scandium silicide (Sc₃Si₂) in P4/mbm, substitutional Ni impurity at the Si site, 1 in every 12 substituted / HISS / density of states within about 0.4 eV of the Fermi level: 0.522 states/eV per atom
tetragonal SRO in I4/mcm / AM05 / density of states within about 0.4 eV of the Fermi level: 0.598 states/eV per atom / spin polarisation near the Fermi level: -13.22 % / largest spin moment on one atom: 1.092 μB [experimental value: SrRuO3 (Pnma): ordered moment = 1.4 μB (for Ru, neutron powder diffraction)]
PdCo2NiGe2 in P3m1, Pt substituting for Ni, 1 in 6 / HSE / density of states within about 0.4 eV of the Fermi level: 0.228 states/eV per atom / spin polarisation near the Fermi level: -10.63 % / largest spin moment on one atom: 1.846 μB
ZrPt5Sb in P4/mmm / HISS / density of states within about 0.4 eV of the Fermi level: 0.342 states/eV per atom
Au₃In₄Sn₂ intermetallic in P-3m1, substitutional Al impurity at the Sn site, 1 in every 8 substituted / HSEsol / density of states within about 0.4 eV of the Fermi level: 0.277 states/eV per atom
Cu4O3 in I41/amd, N substituting for O (site 1 of 2), 16.7% N / WC / density of states within about 0.4 eV of the Fermi level: 0.404 states/eV per atom / net spin moment of the cell: 0.001 μB / largest spin moment on one atom: 0.000 μB
CaAu8Al4 in C2/m / MS1 / density of states within about 0.4 eV of the Fermi level: 0.302 states/eV per atom
MgTiCu₄ intermetallic in F-43m / rev-vdW-DF2 / density of states within about 0.4 eV of the Fermi level: 0.707 states/eV per atom
MnFeNi₂ intermetallic in P4/mmm, neutral H in an interstitial position, 32-site supercell / r2SCAN-L / density of states within about 0.4 eV of the Fermi level: 0.829 states/eV per atom / net spin moment of the cell: 0.001 μB / largest spin moment on one atom: 3.319 μB
Ga₆N₃As₂Sb in Cm / r²SCAN / density of states within about 0.4 eV of the Fermi level: 0.095 states/eV per atom
ordered NbAs₀.₁₂₅P₀.₈₇₅ in Amm2, substitutional Pb impurity at the P site (site 4 of 5), 1 in every 14 substituted / r²SCAN / density of states within about 0.4 eV of the Fermi level: 0.361 states/eV per atom
Ti3Mo13 in Amm2, neutral Mo vacancy (site 1 of 7), 32-atom cell / r²SCAN / density of states within about 0.4 eV of the Fermi level: 0.713 states/eV per atom
Ni31Si12 in P321, neutral Ni vacancy (site 8 of 8), 43-atom cell / MVS / density of states within about 0.4 eV of the Fermi level: 0.673 states/eV per atom
A15 Mo₃Pt, substitutional Cu impurity at the Pt site, 1 in every 8 substituted / HSE / density of states within about 0.4 eV of the Fermi level: 0.748 states/eV per atom
famatinite Cu₃SbS₄ in I-42m, substitutional Zr impurity at the Sb site, 1 in every 4 substituted / HSE / density of states within about 0.4 eV of the Fermi level: 0.283 states/eV per atom
bcc strontium, neutral H in an interstitial position, 32-site supercell / GGA-PBEsol / density of states within about 0.4 eV of the Fermi level: 1.333 states/eV per atom
Zr₆In₄AlGa intermetallic in I4/mmm / HSE / density of states within about 0.4 eV of the Fermi level: 0.519 states/eV per atom / shear modulus (Hill average): 60.21 GPa / Young's modulus (Hill average): 151.4 GPa / highest zone-centre vibration of the computed cell: 311.7 cm⁻¹ / Poisson's ratio (Hill average): 0.257 / longitudinal speed of sound in a polycrystal: 5.018 km/s
BaSrAu2P2 in I-4m2 / HSE / density of states within about 0.4 eV of the Fermi level: 0.126 states/eV per atom
tetragonal Pt₃Al in P4/mbm, substitutional Au impurity at the Pt site (site 2 of 3), 1 in every 24 substituted / GGA-PBEsol / density of states within about 0.4 eV of the Fermi level: 0.495 states/eV per atom
hexagonal tungsten carbide in P-6m2, substitutional Si impurity at the C site, Si doping level: 5.56% / GGA-PBEsol / density of states within about 0.4 eV of the Fermi level: 0.190 states/eV per atom
CuIn₂S₂Se₂ in C2 / r2SCAN+D3(BJ)-ATM / density of states within about 0.4 eV of the Fermi level: 0.644 states/eV per atom
PtPd₄Cu₃ intermetallic in Pmma, neutral Pt-on-Cu antisite defect (site 1 of 3), 32-site supercell / GGA-PBEsol / density of states within about 0.4 eV of the Fermi level: 0.968 states/eV per atom
La3TiAl2O9 in Cmmm, neutral O vacancy (site 2 of 4), 30-atom cell / HSE / density of states within about 0.4 eV of the Fermi level: 0.002 states/eV per atom / net spin moment of the cell: 2 μB / largest spin moment on one atom: 0.677 μB
AuCu3 in P63/mmc, Ni substituting for Cu, 1 in 18 / GGA-PBEsol / density of states within about 0.4 eV of the Fermi level: 0.354 states/eV per atom